Simulation summary

Within HSE06, Zr3Pt2NiGe3 [P3m1] (on the lattice of Ti3Pt2NiGe3) is found to have a mean electron effective mass of 0.91 electron masses.

Within rev-vdW-DF2, ordered In0.25Ga0.75Te [R3m] is found to have a formation energy of -0.30 eV per atom.

Within LDA, wurtzite magnesium telluride [P6_3mc] is found to have a lowest optical phonon at the zone centre (negative if imaginary) of 38.46 cm⁻¹.

lead(II) selenide [I-43m] was studied in evGW0@r2SCAN, where its calculated band gap equals 3.33 eV. Experiment gives PbSe (phase not stated) a band gap of 0.27 eV (300 K, direct, at L point).

Within SevenNet-0 (machine-learned potential), NiZnCl6 [R-3] is found to have an elastic constant C44 of 7.70 GPa, a Poisson's ratio (Hill average) of 0.335, a longitudinal speed of sound in a polycrystal of 3.345 km/s, a transverse speed of sound in a polycrystal of 1.668 km/s and an elastic Debye temperature of 200.3 K.

powellite (calcium molybdenum oxide) (shear strain of +4.5% between the [110] and [001] directions) was studied in ωB97X, where its calculated band gap equals 10.20 eV. Measurements on unstrained CaMoO4 (I41/a) find a band gap of 4.76 eV (single crystal, optical absorption edge).

Within LDA, zinc aluminum telluride [P-42m] is found to have a calculated smallest direct gap of 1.415 eV.

Within PBEsol+DMFT, ZrNb2N [P4/nmm] is found to have a largest lasting moment of a d shell in the paramagnet of 0.137 μB, a largest instantaneous moment of a d shell of 1.732 μB and a mass enhancement of the quasiparticles of 1.097.

Within PET-MAD-S 1.6 (machine-learned potential), K5HCl4 [R-3m] is found to have a volume of 29.6 Å³ per atom.

LaPtPO [P4/nmm] was studied in mBEEF, where its density of states within about 0.2 eV of the Fermi level equals 0.321 states/eV per atom.

MgIn4Sb4S [R3m] was studied in r²SCAN (remark: doubtful: the gap is so narrow that the bands may be inverted), where its mean electron effective mass equals 0.03 electron masses.

Within GGA-PBEsol, ordered Mg0.5Cd0.5S [Amm2] is found to have a bulk modulus of 28 GPa.

Within HSE06, Lu3C2 [P-3m1] (at the lattice parameters of Sc3C2) is found to have an elastic constant C33 of 163.8 GPa, an elastic constant C44 of 19.23 GPa, a Poisson's ratio (Hill average) of 0.317, a longitudinal speed of sound in a polycrystal of 4.011 km/s, a transverse speed of sound in a polycrystal of 2.078 km/s and an elastic Debye temperature of 270.8 K.

WSbS5 [C2/c] was studied in AM05, where its density of states within about 0.4 eV of the Fermi level equals 0.382 states/eV per atom.

Within GGA-PBEsol, SrRhIrGe2 [I-4m2] (+1.5% (110) biaxial strain) is found to have a volume of 19.1 Å³ per atom.

Ti6Y2N [P-3m1] (at 4.5 GPa) was studied in GGA-PBEsol, where its volume equals 17.3 Å³ per atom.

RbBaAs [P-62m] (on the lattice of KBaAs) was studied in SevenNet-0 (machine-learned potential), where its shear modulus (Hill average) equals 8.92 GPa, its Young's modulus (Hill average) equals 24.12 GPa, its elastic constant C11 equals 35.87 GPa, its elastic constant C12 equals 23.17 GPa, its elastic constant C13 equals 18.15 GPa and its elastic constant C33 equals 54.78 GPa.

B2 ScRh [Pm-3m] was studied in r²SCAN, where its formation energy equals -1.08 eV per atom. As measured, it has a formation enthalpy of -189 kJ/mol.

Within r²SCAN, Li2CaAg2P2 [R-3m] (-2.4% biaxial strain in the (10-10) plane, other dimensions held) is found to have a density of states within about 0.2 eV of the Fermi level of 0.088 states/eV per atom and a mean in-plane stress, positive in tension of -3.725 GPa.

MoIr3Al2 [P4/mmm] was studied in GGA-PBEsol (remark: without LO-TO splitting), where its highest zone-center phonon frequency equals 415 cm⁻¹.

Sr2Cu2BiSb [P-4m2] (at the lattice parameters of Ca2Cu2BiSb) was studied in r2SCAN+SOC, where its calculated band gap equals 0.00 eV.

Within GGA-PBEsol, CaAgTeF [P4/nmm] (uniaxial strain ε = +1% along [001]) is found to have a calculated smallest direct gap of 1.307 eV.

LiLuNiGe [F-43m] was studied in GGA-PBEsol, where its hole mass (harmonic mean over directions) equals 0.301 m_e, its shear modulus (Hill average) equals 61.45 GPa, its Young's modulus (Hill average) equals 154.2 GPa, its elastic constant C11 equals 172.6 GPa and its elastic constant C12 equals 70.74 GPa.

Within AM05, MgGeS3 [Pnma] is found to have a hole mass (harmonic mean over directions) of 0.308 m_e.